Computed values

Formula & Symmetry & Case & expt. & Method & Result \\
\hline
ClNa & - & thin (001)-oriented layer, about 14 Å thick & - & GGA-PBEsol & lattice constant a 3.967 Å; mean distance to the nearest neighbour 2.782 Å; height between the outermost atoms 11.28 Å \\
Na6MgO4 & P63mc & N substituting for O (6-fold site), 1 in 16 & - & GGA-PBE & lattice constant a 7.712 Å; lattice constant c 5.915 Å; mean distance from the doped site to its nearest neighbour 2.106 Å; change in volume per atom 0.998 % \\
RuO2 & P42/mnm & Ir substituting for Ru, 1 in 8 & - & GGA-PBEsol & lattice constant a 4.467 Å; lattice constant c 3.105 Å; mean distance from the doped site to its 6 nearest neighbours 1.979 Å; change in volume per atom 0.381 % \\
HfSiS & P4/nmm & - & a = 3.52, c = 8 Å (tetragonal PbFCl type) & GGA-PBEsol & lattice constant a 3.511 Å; lattice constant c 7.930 Å; density 8.106 g/cm³; mean distance to the nearest neighbour 2.584 Å; shortest distance between two atoms 2.483 Å \\